formula; space group; case; method; remark; result; observed
scheelite-type YVO4; -; Ce at the Y position (Ce_Y), 12.5% Ce doping; HSE06 hybrid DFT; -; "calculated max. energy gap near E_F 2.971 eV; calculated highest occupied to lowest unoccupied eigenvalue gap 1.313 eV; M_tot per cell 1 μ_B; highest spin moment of any atom 0.952 μ_B"; undoped YVO4 (I41/amd): band gap = 3.8 eV
Na2CdSnTe4; I-4; Ge at the Sn position (Ge_Sn), sublattice concentration 1/4; HSE06 hybrid DFT; -; "calculated max. energy gap near E_F 1.958 eV; calculated highest occupied to lowest unoccupied eigenvalue gap 1.958 eV"; -
ilmenite-type ZnSnO3; -; vanadium at the Zn position, 25% V doping; GGA-PBEsol; doubtful: the moment doesn't fit the electron count, so bands are partly filled on this k-mesh; "calculated max. energy gap near E_F 1.512 eV; calculated highest occupied to lowest unoccupied eigenvalue gap 0.000 eV"; undoped ZnSnO3 (R-3): optical gap = 3.7 eV (at an unstated temperature, by optical absorption)
pyrochlore Hg2Sb2O7; -; -; HSE06 hybrid DFT; -; "calculated max. energy gap near E_F 1.546 eV; calculated highest occupied to lowest unoccupied eigenvalue gap 1.546 eV"; -
InGa3TeSe3; P3m1; Sb at the Se position (Sb_Se) (site 2 of 3), sublattice concentration 1/12; r2SCAN+D3(BJ); doubtful: the moment doesn't fit the electron count, so bands are partly filled on this k-mesh; "calculated max. energy gap near E_F 0.513 eV; calculated highest occupied to lowest unoccupied eigenvalue gap 0.000 eV"; -
MgCd4Hg3S8; P3m1; neutral Cd vacancy (site 2 of 4), 48-atom cell; HSE06 hybrid DFT; doubtful: the moment doesn't fit the electron count, so bands are partly filled on this k-mesh; "calculated max. energy gap near E_F 1.087 eV; calculated highest occupied to lowest unoccupied eigenvalue gap 0.000 eV; M_tot per cell 1 μ_B; highest spin moment of any atom 0.414 μ_B"; -
Cs4BeP2; R-3m; -; HSE06 hybrid DFT; -; "calculated max. energy gap near E_F 1.704 eV; calculated highest occupied to lowest unoccupied eigenvalue gap 1.704 eV"; -
CaB2GeO6; R-3; Pb at the Ge position (Pb_Ge), sublattice concentration 1/4; r2SCAN meta-GGA; -; "calculated max. energy gap near E_F 3.663 eV; calculated highest occupied to lowest unoccupied eigenvalue gap 3.663 eV"; -